Computed values

With rVV10, we obtain for MgPt3O8 (R-3m, rhombohedral) (remark: without LO-TO splitting) a highest phonon wavenumber at q = 0 (without LO–TO splitting) of 577 1/cm.
With EV93, we obtain for In2Al2P3N (Pmm2, orthorhombic) a calculated VBM–CBM gap of 0.89 eV.
With PET-OMat-S (machine-learned potential), we obtain for Nb2RuCo (P4/mmm, tetragonal) a ΔH_f of -0.09 eV/atom.
With PBEsol, we obtain for ZrHfZn (I4mm) (remark: without LO-TO splitting) a highest phonon wavenumber at q = 0 (without LO–TO splitting) of 191 1/cm.
With PBEsol, we obtain for silver aluminium diselenide (P-4m2, tetragonal) (under biaxial strain of +2.4% in the (001) plane) an energy relative to the unstrained structure of 4.389 meV atom⁻¹ and a ⟨σ_∥⟩ (tension positive) of 1.328 GPa.
Calculations on NaBeAs (P-6m2, hexagonal) with SCAN (remark: doubtful) yield a conduction-band effective mass of 0.39 m_0.
With MS-B86bl, we obtain for tetragonal germanium monophosphide (I4mm, tetragonal) a calculated VBM–CBM gap of 0.00 eV. When GeP (C2/m) is measured, the band gap is 0.9 eV.
With PET-MAD-S 1.6 (machine-learned potential), we obtain for HgZn2S2Te (P3m1) a Hill shear modulus of 20.29 GPa, a Hill-averaged Young's modulus of 54.43 GPa, an elastic stiffness coefficient c11 of 83.06 GPa, an elastic stiffness coefficient c12 of 42.09 GPa, an elastic stiffness coefficient c13 of 38.97 GPa and an elastic stiffness coefficient c33 of 111.0 GPa.
With PBEsol, we obtain for CoSi (Immm) (on the lattice of RuSi) (remark: doubtful: differences from other cells or methods may come from unequal k-meshes, smearings or other settings; without LO-TO splitting) a highest phonon wavenumber at q = 0 (without LO–TO splitting) of 444 1/cm. In the lab, unstrained CoSi (B20 cubic, P213) shows a highest zone-centre phonon of 423.4 cm⁻¹ (single crystal, 40 K, inelastic neutron scattering).
With LAK, we obtain for Nb2CuSn (P4/mmm, tetragonal) a ΔH_f of -0.06 eV/atom.
With PBEsol, we obtain for Sr2AuSb (P4/mmm, tetragonal) a ΔH_f of -0.83 eV/atom.
Calculations on KNa2POS3 (Cm, monoclinic) (at 0.5 GPa) with DD-PBE0 yield a calculated VBM–CBM gap of 5.48 eV.
With r2SCAN, we obtain for AlB2-type NbB2 (P6/mmm) (+3.6% shear strain between [11-20] and [0001]) a calculated VBM–CBM gap of 0.00 eV. In experiments on unstrained NbB2 (AlB2 type, P6/mmm), the band gap is 0 eV (a metal, no gap).
Calculations on YGaAl3N5 (Imm2, orthorhombic) (+1.5% equibiaxial strain in (100), other strain components zero) with PBE0 yield a calculated minimum direct band gap of 3.945 eV.
Calculations on LiInRuH6 (P312, trigonal) with HSE06 yield a calculated VBM–CBM gap of 2.94 eV.
Calculations on NaAlTe2 (P-4m2, tetragonal) with r2SCAN yield a conduction-band effective mass of 0.21 m_0.
With HSE06, we obtain for SnSi5 (I-4m2) (remark: doubtful: it includes the strain energy of another functional's geometry) a ΔH_f of 0.10 eV/atom.
Calculations on lithium orthophosphate (P-3m1, trigonal) with rVV10 yield a Hill shear modulus of 36.07 GPa, a Hill-averaged Young's modulus of 92.90 GPa, an elastic stiffness coefficient c11 of 124.0 GPa, an elastic stiffness coefficient c12 of 73.81 GPa and an elastic stiffness coefficient c13 of 38.80 GPa.
With PET-OMAD-S (machine-learned potential), we obtain for Ag2Au2Al (C2/m) a ΔH_f of -0.18 eV/atom.
With MACE-MPA-0 (machine-learned potential), we obtain for TaTi2SiC4 (P3m1, trigonal) a Hill shear modulus of 59.63 GPa, a Hill-averaged Young's modulus of 159.7 GPa, an elastic stiffness coefficient c11 of 254.8 GPa, an elastic stiffness coefficient c12 of 123.7 GPa, an elastic stiffness coefficient c13 of 115.3 GPa and an elastic stiffness coefficient c33 of 267.2 GPa.
Calculations on Ag4TiTe4 (I-42m, tetragonal) (under biaxial strain of -3% in the (110) plane) with r2SCAN yield a cell volume per atom of 28.5 Å³/atom.
Calculations on SrPdH4 (Immm, orthorhombic) (strained +1.5% in shear between [001] and [100]) with GW (G0W0@PBEsol) yield a calculated minimum direct band gap of 3.088 eV.
Calculations on H2InF5 (P1, triclinic) with rVV10 yield a Hill shear modulus of 14.36 GPa, a Hill-averaged Young's modulus of 36.93 GPa and a VRH Poisson's ratio of 0.286.
With HSE06, we obtain for CsRbCaClI3 (Imm2) (remark: doubtful: it includes the strain energy of another functional's geometry) a ΔE_mix vs. Immm Cs2CaClI3 and Immm Rb2CaClI3 of 0.616 meV atom⁻¹.